First-principles data

Q: What does evGW0@PBEsol give for orthorhombic Cd3 S2 Se1 [Imm2]?
A: The calculated lowest direct bandgap is 1.691 eV.

Q: What does SOGGA11 give for rhombohedral Ba1 O9 Sr2 W2 [R3m] (remark: doubtful: it includes the strain energy of another functional's geometry)?
A: The formation energy per atom is -2.27 eV atom⁻¹.

Q: What does PBEsol give for tetragonal O5 P1 Sb1 [P4/nmm]?
A: The B0 is 168 GPa.

Task: estimate the PBEsol result for rhombohedral Br6 In1 Na2 Sb1 [R3].
Answer: formation energy per atom -1.11 eV atom⁻¹

Q: What does r2SCAN+D3(BJ)-ATM give for LN-type ZnSnO₃?
A: The minimum optical phonon frequency ω_min at the Γ point (imaginary modes negative) is 111.9 cm⁻¹, the mean electronic dielectric constant ε∞ is 4.304 and the zero-frequency electronic refractive index (directional average) is 2.075.

Q: What does r2SCAN give for trigonal C3 Cr1 Si1 Ta1 [P3m1] (lattice parameters set to TaMoSiC₃ values)?
A: The minimum optical phonon frequency ω_min at the Γ point (imaginary modes negative) is 91.22 cm⁻¹.

Task: estimate the r2SCAN+SOC result for trigonal Hg1 Se4 Zn3 [P3m1].
Answer: calculated Eg 0.59 eV

In the lab, PbSe0.5Te0.5 (alloy, Fm-3m) shows a band gap of 0.3 eV (300 K, optical gap).
Task: estimate the r2SCAN result for trigonal Pb2 Se1 Te1 [P3̄m1].
Answer: calculated lowest direct bandgap 1.219 eV

Q: What does PET-OMAD-S (machine-learned potential) give for orthorhombic Al3 Nb2 Pt1 [Cmmm] ((001) in-plane biaxial strain of +2%, no out-of-plane cell relaxation)?
A: The minimum optical phonon frequency ω_min at the Γ point (imaginary modes negative) is 81.77 cm⁻¹.

Q: What does MS1 give for Sr2CaO2ClBr [I4mm] (remark: doubtful)?
A: The harmonic average of the effective mass of holes over crystal directions is 1.080 m0.

Task: estimate the HSE06 result for tetragonal K1 Na1 S1 [P4/nmm].
Answer: density 1.849 g cm⁻³, mean NN distance 2.980 Å, lattice parameter along the a axis 4.922 Å, c 6.978 Å and mean distance d_avg of the 3 nearest atoms from the Na site 2.895 Å

In the lab, unstrained CuPd (Pm-3m) shows a resistivity of 5.48 μΩ cm (polycrystal, 295 K, resistometry).
Task: estimate the r2SCAN result for CuPd [P3m1] (on the lattice of RhPd).
Answer: ρ(300 K) 5.0 μΩ cm